{"compound": "ordered Ga0.25Al0.75As", "space_group": "R3m, no. 160", "system": "(0001) plane strained biaxially by -3%", "method": "CHGNet 0.3.0 (machine-learned potential)", "volume [Å³/atom]": 23.1}
{"compound": "Pd3PtCu4", "space_group": "P4/mmm", "system": "P4/mmm order with 33% unlike pairs", "method": "r2SCAN meta-GGA", "volume [Å³/atom]": 13.3}
{"compound": "ordered TiSe1.5Te0.5", "space_group": "P-6m2, no. 187", "system": "[0001] axis strained uniaxially by -1.2%", "method": "rev-vdW-DF2", "density of states N(E) averaged over approximately EF ± 0.4 eV [states/eV per atom]": 0.674, "strain energy [meV atom⁻¹]": 0.520, "stress along the uniaxial loading direction (positive for tension) [GPa]": -0.517}
{"compound": "orthorhombic perovskite BiInO3", "space_group": "Pna21, no. 33", "system": "[010] axis strained uniaxially by +0.8%", "method": "GGA-PBEsol", "volume [Å³/atom]": 14.0, "experimental value": "unstrained BiInO3 (Pna21): volume = 13.99 Å³/atom (diffraction)"}
{"compound": "V2CrIr2CuGa2", "space_group": "P-4m2", "system": "on the lattice of Ti2CrIr2CuGa2", "method": "DFT-LDA", "calculated bandgap energy [eV]": 0.00}
{"compound": "PbGe3SSe3", "space_group": "Cm, no. 8", "system": "[010] axis strained uniaxially by -0.75%", "method": "MACE-MPA-0 (machine-learned potential)", "volume [Å³/atom]": 24.8}
{"compound": "Ga4Bi3N", "space_group": "Pm-3m", "method": "PET-OMat-S (machine-learned potential)", "isotropic shear modulus μ (Hill approximation) [GPa]": 17.45, "VRH Young's modulus [GPa]": 46.71, "stiffness matrix element C11 [GPa]": 115.8, "stiffness matrix element C12 [GPa]": 14.43, "stiffness matrix element C44 [GPa]": 6.87, "isotropic Poisson ratio (VRH)": 0.339}
{"compound": "La3LuRu4Sn2", "space_group": "Amm2, no. 38", "method": "PET-OMat-S (machine-learned potential)", "formation enthalpy [eV/atom]": -0.34}
{"compound": "UBi2O6", "space_group": "P-3m1", "method": "GGA-PBEsol", "hole effective mass (harmonic mean over directions) [m0]": 1.357}
{"compound": "YSc2P3", "space_group": "I4/mmm, no. 139", "method": "r2SCAN meta-GGA", "volume [Å³/atom]": 20.3}
{"compound": "Hf2InTe4", "space_group": "P2/m, no. 10", "system": "[010] axis strained uniaxially by +2%", "method": "HSE06 hybrid DFT", "volume [Å³/atom]": 34.3}
{"compound": "CaAu4In2", "space_group": "I4/mmm, no. 139", "system": "(100) plane strained biaxially by -3%", "method": "M06-SX", "density of states N(E) averaged over approximately EF ± 0.2 eV [states/eV per atom]": 0.252}
{"compound": "WPd", "space_group": "P4/nmm, no. 129", "method": "r2SCAN meta-GGA", "formation enthalpy [eV/atom]": 0.16}
{"compound": "ordered SnPbSe0.25S0.25Te1.5", "space_group": "P-1, no. 2", "method": "GGA-PBEsol", "formation enthalpy [eV/atom]": -0.36}
{"compound": "C10H6Se2", "space_group": "P-1, no. 2", "method": "rVV10", "volume [Å³/atom]": 11.6, "experimental value": "volume = 12.25 Å³/atom (298 K, diffraction)"}
{"compound": "IrRuNi4Al6", "space_group": "I4mm", "method": "GGA-PBEsol", "formation enthalpy [eV/atom]": -0.71}
{"compound": "Pd3TaTeSe7", "space_group": "Pm, no. 6", "method": "rVV10", "volume [Å³/atom]": 22.9}
{"compound": "CsCN", "space_group": "R3m", "method": "PET-OMat-S (machine-learned potential)", "remark": "without LO-TO splitting", "highest phonon wavenumber at q = 0 (without LO–TO splitting) [cm⁻¹]": 2095}
{"compound": "Al3Ga3P2As4", "space_group": "P3m1, no. 156", "method": "HSE06 hybrid DFT", "calculated direct band gap [eV]": 1.863}
{"compound": "Co3Ni", "space_group": "Pmmn, no. 59", "method": "EAM (force field)", "lowest zone-center optical phonon frequency (negative if imaginary) [cm⁻¹]": 130.3}
{"compound": "AlGa4NP4", "space_group": "R3m, no. 160", "system": "(0001) plane strained biaxially by -4.5%", "method": "HSE06 hybrid DFT", "calculated direct band gap [eV]": 0.591, "strain energy [meV atom⁻¹]": 54.78, "average in-plane normal stress (+ tensile, − compressive) [GPa]": -11.35}
{"compound": "Mg2TiS4", "space_group": "P-3m1, no. 164", "method": "GGA-PBEsol", "formation enthalpy [eV/atom]": -1.31}
{"compound": "Co4Ga3Sn", "space_group": "R-3m, no. 166", "method": "AM05", "calculated bandgap energy [eV]": 0.00}
{"compound": "Ti3Sn", "space_group": "Pm-3m, no. 221", "system": "(110) plane strained biaxially by +1.2%", "method": "r2SCAN meta-GGA", "density of states N(E) averaged over approximately EF ± 0.2 eV [states/eV per atom]": 1.236, "average vF [10⁵ m/s]": 1.852, "strain energy [meV atom⁻¹]": 4.016, "average in-plane normal stress (+ tensile, − compressive) [GPa]": 2.904}
{"compound": "Aurivillius-phase BaBi2Nb2O9", "method": "MACE-MPA-0+D3(BJ) (machine-learned potential)", "remark": "without LO-TO splitting", "highest phonon wavenumber at q = 0 (without LO–TO splitting) [cm⁻¹]": 772}
{"compound": "Cu2HgSiTe4", "space_group": "Pmn21", "method": "B1WC", "calculated bandgap energy [eV]": 0.97}
{"compound": "CClAs", "space_group": "I4mm, no. 107", "system": "under 1.5 GPa", "method": "PBEsol+D3(BJ)", "stiffness matrix element C44 [GPa]": -5.46}
{"compound": "MnNiS2", "space_group": "P-4m2, no. 115", "method": "rev-vdW-DF2", "optical reflectivity at a wavelength of 589 nm [%]": 42.17, "refractive index n (λ = 589 nm)": 2.802, "extinction coefficient k at 589 nm": 2.219, "refractive index n (λ = 193 nm)": 1.546, "extinction coefficient k at 193 nm": 1.617}
{"compound": "PbMnCdF6", "space_group": "P312, no. 149", "method": "PET-OMat-S (machine-learned potential)", "stiffness matrix element C44 [GPa]": 28.46, "isotropic Poisson ratio (VRH)": 0.346, "polycrystalline P-wave velocity [km s⁻¹]": 4.001, "vt (polycrystal) [km s⁻¹]": 1.943, "Debye temperature from elastic constants [K]": 253.2}
{"compound": "Co4NiCu", "space_group": "P-6", "method": "PBEsol+DMFT", "largest local d moment surviving at long times in the paramagnet [μ_B]": 0.998, "max. instantaneous d moment [μ_B]": 1.653, "mass enhancement m*/m": 2.485}
{"compound": "KBrCl6", "space_group": "C2/m, no. 12", "system": "+1.5% shear, axes [100] and [010]", "method": "r2SCAN meta-GGA", "strain energy [meV atom⁻¹]": 0.054, "shearing stress [GPa]": 0.032}
{"compound": "SrMg2PbGe", "space_group": "I4mm, no. 107", "method": "PET-MAD-S 1.6 (machine-learned potential)", "formation enthalpy [eV/atom]": -0.49}